First-principles data

DFT (LDA) gives B1 lead(II) telluride a volume per atom of 33.0 A^3/atom. In experiments on it, the volume is 33.36 Å³/atom (120 K, diffraction).

DFT-r2SCAN gives MgZn2SSe2 (space group P-3m1) a volume per atom of 18.4 A^3/atom.

MACE-MPA-0 (machine-learned potential) gives Ba3Ti2SnO9 (space group Pmm2) (+4.5% uniaxial strain along [010]) a volume per atom of 14.1 A^3/atom.

DFT-r2SCAN gives cubic F₃FeRb (remark: not the ground state) a volume per atom of 14.3 A^3/atom.

DFT-PBE gives AlGaP₂ (space group P-4m2) (-2.25% uniaxial deformation along [110]) a volume per atom of 20.7 A^3/atom.

EAM (force field) gives tantalum metal (space group Fm-3m) a volume per atom of 18.6 A^3/atom. In experiments on Ta (P-421m), the volume is 18.44 Å³/atom (295 K, diffraction).

DFT-PBE predicts that VTaC2 (space group P4/mmm) has a volume per atom of 10.3 A^3/atom.

MACE-MPA-0 (machine-learned potential) gives HfO₈Ti₂W (space group Cm) (+1.5% uniaxial deformation along [010]) a volume per atom of 13.6 A^3/atom.

PET-MAD-S 1.6 (machine-learned potential) predicts that Br₂GeKSb (space group P-6m2) (pressure: 1.5 GPa) has a volume per atom of 33.7 A^3/atom.

PET-OMat-S (machine-learned potential) predicts that Ge₄NiPd₂Pt (space group Pm) (biaxial ε∥ = -0.5%, (001) plane) has a volume per atom of 15.9 A^3/atom.

PET-OMat-S+D3(BJ) (machine-learned potential) gives In3Se2S (space group Cm) a volume per atom of 28.3 A^3/atom.

revTPSS predicts that GeZrN2 (space group P4/mmm) has a volume per atom of 12.0 A^3/atom.

SevenNet-0 (machine-learned potential) gives CrGe₂Si₂W (space group Amm2) a volume per atom of 13.8 A^3/atom.

DFT-PBE gives CdF₄Zn (space group I4₁/amd) a volume per atom of 12.4 A^3/atom.

DFT-PBE gives Al₂AuBaNi (space group P4/nmm) a volume per atom of 21.3 A^3/atom.

DFT-PBE gives AlCaLaO₄ (space group I4mm) (biaxial ε∥ = +3%, (110) plane) a volume per atom of 12.8 A^3/atom.

PET-OMat-S (machine-learned potential) gives AlCu₂InS₄ (space group I-4) (biaxial ε∥ = -1%, (001) plane) a volume per atom of 20.0 A^3/atom.

DFT-PBEsol predicts that HfO₆Zr₂ (space group C2) (-2.4% uniaxial deformation along [100]) has a volume per atom of 24.7 A^3/atom.

MS2 predicts that HfPtSi (space group F-43m) (biaxial ε∥ = +1%, (110) plane) has a volume per atom of 18.6 A^3/atom. Measurements on unstrained HfPtSi (Pnma) find a volume of 15.91 Å³/atom (diffraction).

PET-OMat-S (machine-learned potential) gives Fe3Co2 (space group C2/m) (-1% biaxial strain in the (010) plane) a volume per atom of 11.4 A^3/atom.

PET-OMat-S (machine-learned potential) gives CdTe₂Zn (space group P-4m2) (biaxial ε∥ = +1.2%, (110) plane) a volume per atom of 33.1 A^3/atom.

PET-OMAD-S (machine-learned potential) gives AlN₄ScY₂ (space group R-3m) a volume per atom of 12.0 A^3/atom.

DFT-PBE gives 2H-carborundum (space group P6₃mc) (biaxial ε∥ = +0.75%, (0001) plane) a volume per atom of 10.6 A^3/atom. Experimentally, unstrained SiC (P63mc) has a volume of 10.34 Å³/atom (diffraction).

DFT-PBEsol gives CHfNSi (space group Cm) a volume per atom of 10.9 A^3/atom.

DFT-PBEsol predicts that tantalum(V) oxide (space group Pmmn) (biaxial ε∥ = -1.5%, (100) plane) has a volume per atom of 13.6 A^3/atom. Measurements on unstrained Ta2O5 (Pmmm) find a volume of 12.73 Å³/atom (diffraction).

DFT-PBE gives HfN₄Zr₃ (space group Pm-3m) a volume per atom of 12.0 A^3/atom.

PET-OMAD-S (machine-learned potential) gives Cu₂NbS₆Ta (space group Pmc2₁) a volume per atom of 19.0 A^3/atom.

vdW-DF-cx predicts that RbW2O6 (space group Fm-3m) has a volume per atom of 13.2 A^3/atom.

MACE-MPA-0 (machine-learned potential) predicts that Fe₃LaSn₂ (space group P6/mmm) (biaxial ε∥ = +0.8%, (0001) plane) has a volume per atom of 19.4 A^3/atom.

revPBE predicts that GaTaC2 (space group P3m1) has a volume per atom of 14.2 A^3/atom.

DFT-PBEsol gives Te₈TiW (space group P422) a volume per atom of 28.0 A^3/atom.

SevenNet-0 (machine-learned potential) predicts that K3BiNb2O9 (space group P4mm) has a volume per atom of 14.0 A^3/atom.